Computed values

Crystal	Symmetry	System	expt.	Theory	Result
ErPrMn4Co13	Cm	-	-	GGA-PBE	a-axis length 9.537 Å; unit cell dimension b 8.436 Å; c-axis length 6.308 Å; β (conventional cell) 100.1 deg
Ce2HfO6	Immm	uniaxial strain ε = +1% along [100]	-	GGA-PBEsol	a-axis length 3.782 Å; unit cell dimension b 5.269 Å; c-axis length 11.08 Å; mass density 8.344 g/cc; avg. NN distance r_NN 2.222 Å; shortest O nearest-neighbour distance 2.177 Å
Ba2SrTi3O9	Pmm2	uniaxial strain ε = -1% along [100]	-	r2SCAN meta-GGA	a-axis length 3.920 Å; unit cell dimension b 11.90 Å; c-axis length 4.042 Å; mass density 5.722 g/cc; avg. NN distance r_NN 2.084 Å; shortest Ba nearest-neighbour distance 2.776 Å
raspite (lead tungstate)	-	uniaxial strain ε = -0.5% along [100]	PbWO4 (P21/c): a = 5.567, c = 13.577 Å (single crystal, single-crystal X-ray diffraction, on the paper's own axes); unstrained PbWO4 (raspite, monoclinic, P21/c): density 8.46 g/cm³ (298 K)	GGA-PBE	a-axis length 5.668 Å; unit cell dimension b 5.088 Å; c-axis length 13.95 Å; mass density 7.978 g/cc; avg. NN distance r_NN 1.943 Å; shortest W nearest-neighbour distance 1.793 Å
ordered Sc0.5Ga0.5N	P3m1	under biaxial strain of +4.5% in the (11-20) plane	-	GGA-PBEsol	a-axis length 3.447 Å; c-axis length 5.470 Å; mass density 4.385 g/cc; avg. NN distance r_NN 2.013 Å; shortest Ga nearest-neighbour distance 1.986 Å; longest Ga bond length in the first coordination shell 2.100 Å
YCI	-	sheet, +0.75% uniaxial strain along a shortest lattice vector	-	GGA-PBEsol	a-axis length 3.864 Å; unit cell dimension b 7.163 Å; avg. NN distance r_NN 2.239 Å; vertical distance between the top and bottom atoms 6.896 Å; shortest C nearest-neighbour distance 1.326 Å; longest C bond length in the first coordination shell 1.326 Å
zirconium tetrachloride	P2/c	under 6 GPa pressure	ZrCl4 (monoclinic, P2/c) at ambient pressure: density 2.803 g/cm³ (288 K)	r2SCAN+D3(BJ)	a-axis length 5.863 Å; unit cell dimension b 6.782 Å; c-axis length 5.914 Å; mass density 3.483 g/cc; avg. NN distance r_NN 2.367 Å
Li2AgHF2	P-3m1	under biaxial strain of -3% in the (0001) plane	-	GGA-PBEsol	a-axis length 2.818 Å; c-axis length 8.265 Å; mass density 4.695 g/cc; avg. NN distance r_NN 2.052 Å; shortest H nearest-neighbour distance 2.015 Å; longest H bond length in the first coordination shell 2.015 Å